DFT results

formula	space group	experiment	method	theoretical bandgap energy [eV]
SrMnO3	Pnma	SrMnO3 (4H hexagonal perovskite, P63/mmc): band gap 2.5 eV (film, UV-Vis transmission)	r2SCAN	2.8